Simulation summary

Crystal	Symmetry	System	Theory	Volume per atom [Å^3/atom]	experimental value
orthorhombic TaW₂Pb	Ama2, #40	-	N12	17.6	-
hexagonal RbKInSb	P6̄m2, #187	-	SevenNet-l3i5 (machine-learned potential)	40.3	-
NaTbO2	C2/m	P2/m order with 50% unlike pairs	SevenNet-0 (machine-learned potential)	14.5	-
tetragonal Be₄MgTe₅	I4̄m2, #119	-	PET-OMat-S+D3(BJ) (machine-learned potential)	23.7	-
tetragonal AgNi₂AlTe₄	I4̄2m, #121	-	r2SCAN+rVV10	26.1	-
Li	Im-3m	-	LDA	18.8	volume = 21.63 Å³/atom (293 K, diffraction)
orthorhombic CaLa₂CoBi	Imma, #74	(001) biaxial strain, ε = +0.5%	r2SCAN	29.6	-
monoclinic Bi₈TeSe₃P₂	Pm, #6	-	GFN1-xTB (tight binding)	27.0	-
Cu2Bi2O2SSe	P4mm	-	LDA	16.2	-
Pb2CdSnTe4	R3m	-1% uniaxial strain along [0001]	PBEsol	31.0	-
trigonal CuZnS₂	P3m1, #156	-	r2SCAN	18.4	-
rhombohedral Sn₅S₂Se₂Te	R3m, #160	-	SevenNet-0 (machine-learned potential)	28.2	-